Relaxed structures from a DFT study of W on Ge's site in GeSe (Pnma)

They can include metastable forms and reference structures, such as a clean host or a free molecule. Learned potentials proposed many of the starting structures, and made any amorphous part.

A periodic cell (Ge23Se24W, charge +4), relaxed in DD-RSH-CAM:
48
Lattice="0 -3.7969 -9.0978 0 -11.3908 0 -10.9665 0 -4.5489" pbc="T T T"
W -10.2 -14.255 -13.324
Se -9.592 -12.332 -11.876
Se -9.562 -4.719 -11.844
Se -9.309 -8.556 -11.572
Ge -7.147 -12.406 -10.862
Ge -6.912 -8.511 -10.747
Ge -7.152 -4.635 -10.744
Ge -1.266 -8.678 -9.267
Se -7.444 -10.482 -9.187
Se -7.747 -2.77 -9.195
Se -7.425 -6.568 -9.119
Se -3.649 -4.752 -8.977
Se -3.699 -12.479 -8.919
Se -3.767 -8.608 -8.947
Ge -9.842 -10.361 -8.433
Ge -9.878 -6.585 -8.319
Ge -10.283 -2.779 -8.105
Ge -4.082 -10.529 -7.266
Ge -3.998 -6.688 -7.262
Ge -3.932 -2.951 -7.23
Se -1.56 -10.431 -6.864
Se -1.483 -6.689 -6.871
Se -1.284 -2.851 -6.947
Se -9.284 -4.705 -6.722
Se -9.46 -8.583 -6.583
Se -9.499 -12.094 -6.516
Ge -6.696 -4.617 -6.292
Ge -6.938 -12.187 -6.199
Ge -6.878 -8.547 -6.207
Ge -0.731 -4.818 -5.358
Ge -0.907 -12.279 -5.283
Ge -1.211 -8.559 -5.15
Se -3.41 -12.506 -4.677
Se -3.707 -8.542 -4.627
Se -6.99 -6.547 -4.616
Se -7.569 -10.368 -4.517
Se -7.073 -2.766 -4.548
Se -3.141 -4.775 -4.373
Ge -9.477 -6.464 -4.329
Ge -9.539 -3.029 -4.26
Ge -4.22 -10.573 -3.145
Ge -3.85 -2.868 -2.881
Ge -3.944 -6.67 -2.848
Se -1.814 -10.46 -2.422
Se -1.499 -6.761 -1.985
Se -1.452 -2.808 -1.866
Ge -1.359 -8.82 -0.615
Ge -1.361 -0.672 -0.602

A periodic cell (Ge23Se24W, charge +3, net moment 1 μB), relaxed in DD-RSH-CAM:
48
Lattice="0 -3.7969 -9.0978 0 -11.3908 0 -10.9665 0 -4.5489" pbc="T T T"
W -10.208 -14.255 -13.321
Se -9.555 -12.36 -11.751
Se -9.531 -4.708 -11.741
Se -9.337 -8.544 -11.495
Ge -7.105 -12.397 -10.833
Ge -6.919 -8.492 -10.75
Ge -7.12 -4.616 -10.689
Ge -1.341 -8.63 -9.317
Se -7.405 -10.465 -9.167
Se -7.383 -6.574 -9.058
Se -7.64 -2.737 -9.079
Se -3.845 -8.593 -8.966
Se -3.651 -4.741 -8.979
Se -3.723 -12.473 -8.924
Ge -9.809 -10.384 -8.444
Ge -9.844 -6.586 -8.36
Ge -10.14 -2.791 -8.196
Ge -4.103 -10.523 -7.279
Ge -4.037 -6.682 -7.276
Ge -3.94 -2.948 -7.229
Se -1.584 -10.433 -6.87
Se -1.529 -6.713 -6.877
Se -1.309 -2.856 -6.94
Se -9.349 -4.717 -6.735
Se -9.499 -8.607 -6.605
Se -9.489 -12.121 -6.547
Ge -6.794 -4.643 -6.299
Ge -6.929 -12.207 -6.159
Ge -6.924 -8.552 -6.188
Ge -0.761 -4.84 -5.362
Ge -0.96 -12.271 -5.255
Ge -1.253 -8.571 -5.137
Se -3.497 -12.488 -4.669
Se -3.768 -8.548 -4.63
Se -7.068 -6.569 -4.601
Se -7.594 -10.379 -4.502
Se -7.139 -2.788 -4.544
Se -3.216 -4.762 -4.395
Ge -9.569 -6.514 -4.222
Ge -9.625 -2.993 -4.188
Ge -4.237 -10.563 -3.109
Ge -4.025 -6.651 -2.887
Ge -3.908 -2.865 -2.882
Se -1.817 -10.437 -2.397
Se -1.575 -6.731 -2.024
Se -1.481 -2.793 -1.932
Ge -1.369 -8.749 -0.606
Ge -1.357 -0.697 -0.62

A periodic cell (Ge23Se24W, charge +2), relaxed in DD-RSH-CAM:
48
Lattice="0 -3.7969 -9.0978 0 -11.3908 0 -10.9665 0 -4.5489" pbc="T T T"
W -10.225 -14.302 -13.287
Se -9.526 -12.379 -11.698
Se -9.5 -4.742 -11.702
Se -9.3 -8.559 -11.458
Ge -7.086 -12.412 -10.832
Ge -6.871 -8.504 -10.754
Ge -7.105 -4.606 -10.698
Ge -1.313 -8.627 -9.363
Se -7.349 -10.474 -9.162
Se -7.309 -6.575 -9.064
Se -3.65 -12.472 -8.958
Se -3.824 -8.586 -8.989
Se -3.588 -4.735 -9.018
Se -7.585 -2.74 -9.046
Ge -9.769 -10.385 -8.484
Ge -9.771 -6.591 -8.424
Ge -10.079 -2.789 -8.212
Ge -4.068 -10.531 -7.314
Ge -4.007 -6.663 -7.309
Ge -3.91 -2.948 -7.278
Se -1.558 -10.416 -6.865
Se -1.508 -6.712 -6.88
Se -1.282 -2.863 -6.941
Se -9.355 -4.735 -6.755
Se -9.469 -8.564 -6.714
Se -9.478 -12.087 -6.555
Ge -6.818 -4.643 -6.319
Ge -6.918 -8.547 -6.202
Ge -6.923 -12.195 -6.139
Ge -0.944 -12.262 -5.254
Ge -0.76 -4.838 -5.344
Ge -1.262 -8.566 -5.124
Se -3.512 -12.497 -4.701
Se -3.782 -8.537 -4.657
Se -7.093 -6.572 -4.619
Se -7.155 -2.797 -4.558
Se -7.623 -10.354 -4.508
Se -3.227 -4.772 -4.399
Ge -9.582 -6.566 -4.143
Ge -9.632 -2.98 -4.119
Ge -4.222 -10.566 -3.132
Ge -4.019 -6.66 -2.887
Ge -3.886 -2.859 -2.892
Se -1.806 -10.443 -2.453
Se -1.565 -6.745 -2.043
Se -1.455 -2.783 -1.962
Ge -1.279 -8.796 -0.642
Ge -1.275 -0.663 -0.642

A periodic cell (Ge23Se24W, charge +2, net moment 2 μB), relaxed in DD-RSH-CAM:
48
Lattice="0 -3.7969 -9.0978 0 -11.3908 0 -10.9665 0 -4.5489" pbc="T T T"
W -10.246 -14.397 -13.181
Se -9.552 -12.405 -11.652
Se -9.495 -4.812 -11.565
Se -9.284 -8.59 -11.47
Ge -7.067 -12.412 -10.842
Ge -6.827 -8.533 -10.819
Ge -7.032 -4.551 -10.773
Ge -1.325 -8.634 -9.386
Se -7.307 -10.468 -9.187
Se -7.14 -6.542 -9.175
Se -3.645 -12.452 -8.988
Se -3.83 -8.595 -8.999
Se -3.667 -4.754 -8.979
Se -7.559 -2.727 -9.048
Ge -9.593 -6.558 -8.596
Ge -9.734 -10.348 -8.51
Ge -10.049 -2.781 -8.21
Ge -4.081 -10.531 -7.325
Ge -4.043 -6.706 -7.285
Ge -3.953 -2.906 -7.291
Se -1.567 -10.427 -6.866
Se -9.347 -8.435 -6.906
Se -1.342 -2.881 -6.898
Se -1.539 -6.687 -6.848
Se -9.313 -4.751 -6.797
Se -9.507 -12.035 -6.517
Ge -6.795 -4.635 -6.283
Ge -6.897 -8.555 -6.179
Ge -6.965 -12.152 -6.125
Ge -0.964 -12.272 -5.242
Ge -0.885 -4.817 -5.225
Ge -1.222 -8.561 -5.147
Se -3.533 -12.479 -4.674
Se -3.727 -8.567 -4.617
Se -7.1 -6.577 -4.6
Se -7.141 -2.772 -4.55
Se -7.67 -10.341 -4.48
Se -3.408 -4.778 -4.441
Ge -9.598 -6.59 -4.17
Ge -9.614 -2.99 -4.11
Ge -4.181 -10.566 -3.073
Ge -4.042 -6.69 -2.868
Ge -3.974 -2.866 -2.903
Se -1.752 -10.476 -2.389
Se -1.572 -6.714 -2.087
Se -1.511 -2.824 -1.984
Ge -1.266 -8.731 -0.644
Ge -1.358 -0.77 -0.598

A periodic cell (Ge23Se24W, charge -4), relaxed in DD-RSH-CAM:
48
Lattice="0 -3.7969 -9.0978 0 -11.3908 0 -10.9665 0 -4.5489" pbc="T T T"
Ge -10.36 -10.146 -12.866
Ge -10.071 -6.181 -12.914
W -10.323 -14.414 -12.614
Se -9.488 -12.3 -11.354
Ge -6.932 -12.306 -11.071
Se -9.116 -8.418 -11.106
Se -9.208 -4.744 -11.12
Ge -6.642 -4.749 -10.87
Ge -6.678 -8.483 -10.717
Se -6.962 -2.779 -9.282
Se -6.973 -10.516 -9.164
Se -3.213 -4.748 -9.083
Ge -0.483 -12.46 -9.028
Se -3.079 -12.447 -9.007
Se -3.625 -8.638 -9.025
Se -6.898 -6.536 -9.016
Ge -9.49 -10.335 -8.947
Ge -9.474 -6.583 -8.903
Ge -9.476 -2.767 -8.81
Ge -3.85 -10.646 -7.416
Ge -3.84 -6.637 -7.409
Ge -3.768 -2.925 -7.399
Se -9.453 -8.506 -7.152
Se -9.351 -12.308 -7.147
Se -9.396 -4.639 -7.075
Se -1.494 -6.705 -6.606
Se -1.488 -10.473 -6.534
Se -1.396 -3.002 -6.481
Ge -7.079 -4.681 -6.188
Ge -7.078 -12.19 -6.149
Ge -7.214 -8.567 -6.122
Ge -1.398 -8.55 -4.84
Se -3.918 -12.445 -4.703
Ge -1.338 -12.439 -4.709
Se -3.939 -8.629 -4.677
Se -3.962 -4.817 -4.685
Se -7.744 -6.58 -4.625
Ge -1.405 -4.877 -4.61
Se -7.515 -2.734 -4.565
Se -7.945 -10.445 -4.488
Ge -4.274 -6.736 -2.973
Ge -4.218 -2.935 -2.965
Ge -4.164 -10.572 -2.902
Se -1.706 -10.445 -2.56
Se -1.731 -2.888 -2.5
Se -1.84 -6.753 -2.385
Ge -1.3 -4.825 -0.903
Ge -0.826 -0.214 -0.568
